BLYP predicts that orthorhombic Cs₂MnSnTe₄ (space group Fddd) (+3.6% uniaxial strain along [010]) has a cell volume per atom of 47.3 Å3/atom. In the lab, unstrained Cs2MnSnTe4 (Fddd) shows a volume of 41.67 Å³/atom (diffraction).
GGA-PBEsol predicts that tetragonal As₃Cs₅Sr₂ (space group I4/mmm) has a cell volume per atom of 40.2 Å3/atom.
PET-MAD-S 1.6 (machine-learned potential) predicts that tetragonal Ca₂Sb (space group I4/mmm) has a cell volume per atom of 31.3 Å3/atom. Experimentally, Ca2Sb (I4mm) has a volume of 30.04 Å³/atom (diffraction).
GGA-PBEsol gives cubic As₄Ge₃ (space group I4̄3d) a cell volume per atom of 22.1 Å3/atom.
GGA-PBE predicts that Fe4Co3 (space group R3) has a cell volume per atom of 11.4 Å3/atom.
GGA-PBE gives NaCrSe2 (space group R-3m) a cell volume per atom of 21.1 Å3/atom. Experiment gives NaCrSe2 (R-3m) a volume of 20.34 Å³/atom (4 K, diffraction).
GGA-PBE predicts that orthorhombic Cr₆ErSi₆ (space group Cmcm) has a cell volume per atom of 13.3 Å3/atom.
rSCAN gives B1 InN (+1.6% uniaxial strain along [001]) a cell volume per atom of 12.7 Å3/atom. As measured, unstrained InN (P63mc) has a volume of 15.39 Å³/atom (diffraction).
GGA-PBEsol predicts that MnPdF4 (space group Cmmm) has a cell volume per atom of 13.2 Å3/atom.
r²SCAN gives C14 HfAl2 (space group P63/mmc) a cell volume per atom of 17.0 Å3/atom.
GGA-PBE predicts that tetragonal BaO₂SSn (space group P4/mmm) has a cell volume per atom of 18.6 Å3/atom.
PET-OMat-S (machine-learned potential) gives monoclinic HfO₂ (+3% biaxial strain in the (001) plane) a cell volume per atom of 12.1 Å3/atom. Experimentally, unstrained HfO2 (P21/c) has a volume of 11.53 Å³/atom (diffraction).
LDA gives HgZnS2 (space group P3m1) (+1.6% biaxial strain in the (0001) plane) a cell volume per atom of 22.0 Å3/atom.
GGA-PBE gives orthorhombic Al₈Cu₆IrRu (space group Cmmm) a cell volume per atom of 13.5 Å3/atom.
GGA-PBEsol gives tetragonal EuGe₂Zn₂ (space group P4/nmm) a cell volume per atom of 18.9 Å3/atom.
GGA-PBE predicts that Ga2AlSb3 (space group Imm2) (+1.2% biaxial strain in the (001) plane) has a cell volume per atom of 30.5 Å3/atom.
GFN1-xTB (tight binding) gives tetragonal GeSi₃ (space group P4̄m2) (-1.5% biaxial strain in the (001) plane) a cell volume per atom of 22.2 Å3/atom.
GGA-PBE gives cubic BaMn₂O₆Sr (space group Fm3̄m) (remark: not the ground state) a cell volume per atom of 11.9 Å3/atom.
SevenNet-0 (machine-learned potential) gives tetragonal GeHfO₈Si₂ (space group I4̄m2) a cell volume per atom of 10.4 Å3/atom.
SevenNet-0 (machine-learned potential) predicts that monoclinic CuMg₃O₄ (space group P2/m) has a cell volume per atom of 9.6 Å3/atom.
GGA-PBEsol predicts that Mg3ZnS4 (space group Pm-3m) (-2.25% biaxial strain in the (001) plane) has a cell volume per atom of 16.4 Å3/atom.
PET-MAD-S 1.6+D3(BJ) (machine-learned potential) predicts that monoclinic Ga₈S₂Se₃Te₃ (space group Pm) has a cell volume per atom of 25.9 Å3/atom.
GGA-PBEsol predicts that orthorhombic AuCoGeSi (space group Pmn2₁) (-1.2% biaxial strain in the (010) plane) has a cell volume per atom of 14.5 Å3/atom.
r²SCAN predicts that Ba3WSe6 (space group Fm-3m) has a cell volume per atom of 33.0 Å3/atom.
GGA-PBEsol gives orthorhombic Ag₂O₃Si (space group Cmcm) a cell volume per atom of 14.3 Å3/atom. Experiment gives Ag2O3Si (P212121) a volume of 13.35 Å³/atom (diffraction).
MEAM (force field) predicts that monoclinic Ni₅Pt (space group P2/m) has a cell volume per atom of 11.7 Å3/atom.
r2SCAN+D3(BJ) predicts that Sc2InN3 (space group P-3m1) (+1% biaxial strain in the (0001) plane) has a cell volume per atom of 11.8 Å3/atom.
PET-OMat-S (machine-learned potential) gives CoNiAl (space group P3m1) a cell volume per atom of 11.8 Å3/atom.
r²SCAN predicts that Ga2BP3 (space group Imm2) (at 20 GPa) has a cell volume per atom of 14.8 Å3/atom.
MACE-MPA-0 (machine-learned potential) gives orthorhombic Al₂Ce₂GeSi (space group Imm2) (-1% uniaxial strain along [001]) a cell volume per atom of 21.7 Å3/atom.
SevenNet-l3i5 (machine-learned potential) predicts that trigonal CrHf₃Mo₂N₆ (space group P3m1) (+1% uniaxial strain along [11-20]) (remark: not the ground state) has a cell volume per atom of 10.9 Å3/atom.
LDA predicts that alpha-Fe (+2% biaxial strain in the (001) plane) has a cell volume per atom of 10.6 Å3/atom. In experiments on unstrained Fe (Im-3m), the volume is 11.78 Å³/atom (diffraction).